Simulation summary

1. Zn9PdRh2 [P4/mmm, No. 123], neutral palladium monovacancy, 48-atom cell: vdW-DF-C09 density of states within about 0.4 eV of the Fermi level 0.359 states/eV per atom
2. TaYGe [I4/mmm, No. 139], tantalum-site niobium, 1 in 10: MACE-MPA-0 (machine-learned potential) substitution energy -0.3 eV
3. Cd2HgS2Te [Imm2], (010) surface, 12.9 Å film: HSE mean distance to the nearest neighbour 2.556 Å, distance between the film's outermost nuclei 11.20 Å, shortest distance between two atoms 2.488 Å
4. CuPdSrAsSb [P4/nmm, No. 129]: PBEsol+DMFT largest lasting moment of a d shell in the paramagnet 0.018 μB, largest instantaneous moment of a d shell 0.667 μB, mass enhancement of the quasiparticles 1.012
5. Zn2MgO3 [C2221, No. 20], magnesium-site calcium, 1 in 8: HSE calculated widest gap near the Fermi level 3.281 eV, calculated gap between filled and empty levels 3.281 eV [experiment: Zn2MgO3 (alloy, P63mc): band gap = 3.99 eV (film, optical transmission)]
6. MnZnSiO5 [P-1, No. 2], manganese-site tantalum (site 1 of 2), 1 in 4: r2SCAN+rVV10 (remark: not the ground state) net spin moment of the cell 10 μB, largest spin moment on one atom 3.073 μB
7. Pb5Mg2S7 [C2/m, No. 12], neutral native sulfur interstitial, 42-atom cell, from the pure elements: vdW-DF3-opt1 (remark: doubtful: it includes the strain energy of another functional's geometry) formation energy 1.3 eV
8. Sn2GeSi [P21/m, No. 11], (010) slab, 8.6 Å film, hydrogen-capped: GGA-PBEsol electron affinity 3.6 eV